{"formula": "FeZrF6", "sg": "Fm-3m", "xc": "r2SCAN meta-GGA", "magnetic moment [Bohr magnetons per atom]": 0.50}
{"formula": "Ga3AlAu4Zr4", "sg": "P-43m", "xc": "r2SCAN meta-GGA", "remark": "doubtful: the k-mesh, or the interpolation on it, may be too coarse", "strong-absorption edge at α = 10 × 10⁴ cm⁻¹ [eV]": 1.125}
{"formula": "YFeB", "sg": "P4/nmm", "case": "+1% biaxial strain in the (001) plane", "xc": "MS1", "remark": "doubtful: it relaxed to a cell whose proportions differ from the given one's by over 8%", "DOS within ~0.2 eV of EF [states/eV per atom]": 0.500, "spin polarization near the Fermi level [%]": -8.10, "maximum spin magnetic moment on a single atom [μB]": 1.635, "strain energy per atom [meV/atom]": 2.450, "average in-plane normal stress (+ tensile, − compressive) [GPa]": 2.560}
{"formula": "Cd5FeZr6", "sg": "Immm", "case": "at a pressure of 2 GPa", "xc": "HSE06 hybrid DFT", "calculated bandgap energy [eV]": 0.00}
{"formula": "CrCdKBr6", "sg": "P312", "case": "+1% (0001) biaxial strain", "xc": "PBEsol+SOC", "maximum spin magnetic moment on a single atom [μB]": 2.913, "largest single-atom μ_orb (magnitude) [μB]": 0.018}
{"formula": "Mn3TaTi2", "sg": "P4/mmm", "xc": "MACE-MPA-0 (machine-learned potential)", "single-crystal elastic constant C44 [GPa]": 60.84, "Poisson's ratio (Voigt–Reuss–Hill average)": 0.317, "longitudinal wave velocity of the polycrystalline aggregate [km/s]": 5.892, "polycrystalline transverse sound velocity [km/s]": 3.049, "θD from elastic constants [K]": 425.3}
{"formula": "Al2Cd2SiGeO8F2", "sg": "C2", "xc": "DFT (PBEsol)", "remark": "without LO-TO splitting", "highest optical phonon frequency at Γ [cm-1]": 920}
{"formula": "W3Se2Te4", "sg": "P-6m2", "case": "fixed V3Se2Te4 cell", "xc": "v2-sregTM", "remark": "doubtful: the gap is so narrow that the bands may be crossed or inverted", "calculated bandgap energy [eV]": 0.12}
{"formula": "AsOF", "sg": "Cc", "xc": "PET-OMat-S+D3(BJ) (machine-learned potential)", "volume per atom [Å³/atom]": 16.8}
{"formula": "CaPd5AlGa", "sg": "Fmm2", "xc": "r2SCAN meta-GGA", "DOS within ~0.4 eV of EF [states/eV per atom]": 0.321}
{"formula": "C4H20B4Cl2N2O6", "sg": "P-1", "xc": "DFT-LDA", "calculated bandgap energy [eV]": 3.71}
{"formula": "AuCaF5", "sg": "P-1", "xc": "DFT (PBEsol)", "remark": "doubtful", "mh* (harmonic average over directions) [m_e]": 4.673, "Poisson's ratio (Voigt–Reuss–Hill average)": 0.237}
{"formula": "WCuS4", "sg": "P2/c", "xc": "r2SCAN meta-GGA", "volume per atom [Å³/atom]": 18.4}
{"formula": "TiMg6O8", "sg": "Fm-3m", "case": "+2% axial strain in the [001] direction", "xc": "DFT (PBEsol)", "mh* (harmonic average over directions) [m_e]": 1.887, "strain energy per atom [meV/atom]": 2.363, "applied uniaxial stress (σ > 0 for tension) [GPa]": 3.681}
{"formula": "CdB2C8N8", "sg": "P-3m1", "xc": "MVS", "electron band mass [m_e]": 1.42}
{"formula": "Au3Ag5", "sg": "P4/mmm", "xc": "EAM (force field)", "single-crystal elastic constant C44 [GPa]": 45.89, "Poisson's ratio (Voigt–Reuss–Hill average)": 0.381, "longitudinal wave velocity of the polycrystalline aggregate [km/s]": 3.367, "polycrystalline transverse sound velocity [km/s]": 1.474, "θD from elastic constants [K]": 192.7}
{"formula": "ZrTeBrI", "sg": "R3m", "xc": "HLE17", "calculated smallest valence-to-conduction band gap at the same k-point [eV]": 0.862}
{"formula": "AuCsBr2I", "sg": "I4/mmm", "xc": "PBEsol+D3(BJ)", "remark": "doubtful: this method may have relaxed the cell to another structure than the given one", "lowest optical phonon frequency at Γ (imaginary shown as negative) [cm-1]": -85.02}
{"formula": "pyrochlore-type indium pyrosilicate", "case": "-1% (001) biaxial strain", "xc": "GAM", "volume per atom [Å³/atom]": 9.8, "experiment": "unstrained In2Si2O7 (C2/m): volume 11.89 Å³/atom (300 K, diffraction)"}
{"formula": "InBi3Se6", "sg": "R-3m", "case": "R-3m configuration, 0% heteroatomic pairs", "xc": "GFN1-xTB (tight binding)", "remark": "doubtful: the cell's symmetry or starting geometry may have kept it from a lower structure", "relative energy vs. R3m ordering [meV/atom]": 46.26}
{"formula": "Ca3GeO5", "sg": "P-43m", "case": "-1.5% (001) biaxial strain", "xc": "DFT-LDA", "electron band mass [m_e]": 0.43}
{"formula": "MnNbAs", "sg": "P-62m", "xc": "HISS", "remark": "not the ground state", "calculated bandgap energy [eV]": 0.00}
{"formula": "ilmenite-type magnesium metagermanate", "sg": "R-3", "xc": "DD-r2SCANH", "calculated bandgap energy [eV]": 7.55, "experiment": "MgGeO3 (Pbca): optical gap 5.68 eV (polycrystal, 295 K, diffuse reflectance)"}
{"formula": "Fe6In2SnSb", "sg": "P-6m2", "case": "no spin", "xc": "optB88-vdW", "calculated bandgap energy [eV]": 0.00}